Calculated properties

formula  symmetry  case  experiment  method  remark  result
monoclinic FeAg2SiS4  Pc, no. 7  -  -  LDA  -  calculated gap between filled and empty levels 0.000 eV
tetragonal ordered Hf0.5Ti1.5Cu (1 1 0)  P4mm, no. 99  6.3 Å thick  -  MACE-MPA-0 (machine-learned potential)  -  surface energy 1.74 J/m2
tetragonal Ga2Zr2La  I4/mmm, no. 139  Ga_La (q = 0) defect, 25 atoms/cell  -  r²SCAN  -  density of states within about 0.4 eV of the Fermi level 1.036 states/eV per atom
K2TlCl3  Immm  -  -  PET-OMAD-S (machine-learned potential)  without LO-TO splitting  highest zone-center phonon frequency 139 cm-1
CrHg5O6  C2/c  neutral Hg vacancy (site 2 of 3), 24-atom cell  -  HSE06  -  calculated widest gap near the Fermi level 1.889 eV; calculated gap between filled and empty levels 1.889 eV
monoclinic SnK2RbSb3  Cm, no. 8  -  -  TASK  -  calculated smallest direct gap 0.371 eV
tetragonal PdPtZr6  I4/mmm, no. 139  -  -  r²SCAN  -  volume 20.7 Å³/atom
Heusler AlNi2V  -  -  -  MACE-MPA-0 (machine-learned potential)  -  formation energy -0.37 eV/atom
W3Mo  I4/mmm  (100) surface, 4.5 Å film  -  r²SCAN  doubtful  density of states within about 0.2 eV of the Fermi level 0.830 states/eV per atom
tetragonal HgRb2GeSe4 (1 0 0)  I-4, no. 82  11.6 Å thick  -  HSE06  -  calculated smallest direct gap 2.204 eV
hexagonal Rh2La (10-10)  P6_3/mmc, no. 194  4.6 Å thick  -  rev-vdW-DF2  -  work function 2.91 eV
orthorhombic ZnSe  Cmc2_1, no. 36  -  ZnSe (F-43m): volume = 22.55 Å³/atom (diffraction)  Stillinger-Weber (force field)  -  volume 22.8 Å³/atom
δ′-Ti2N  I41/amd  Bi substituting for Ti, 1 in 20  -  r²SCAN+SOC  -  density of states within about 0.4 eV of the Fermi level 0.545 states/eV per atom
CuInGa3  P21/m  (010) surface, 3.9 Å film  -  r²SCAN  -  surface energy 0.68 J/m2
tetragonal NiTiZr2  P4/mmm, no. 123  -  -  MS1  -  density of states within about 0.4 eV of the Fermi level 1.060 states/eV per atom
monoclinic WSeTe  C2/m, no. 12  nanosheet, 2L  -  rev-vdW-DF2  -  density of states within about 0.2 eV of the Fermi level 0.269 states/eV per atom